H4B2O4 (P21/c) / rev-vdW-DF2 / atomic volume: 8.8 Å³ per atom [measured: volume 8.98 Å³/atom (273 K, diffraction)]
rutile-type chromium(IV) oxide / B3LYP / atomic volume: 9.5 Å³ per atom [measured: volume 9.50 Å³/atom (diffraction)]
orthoferrite YFO / DFT-r2SCAN / atomic volume: 11.2 Å³ per atom [measured: volume 11.19 Å³/atom (diffraction)]
double perovskite AgTlCs2Br6 / vdW-DF2 / atomic volume: 38.6 Å³ per atom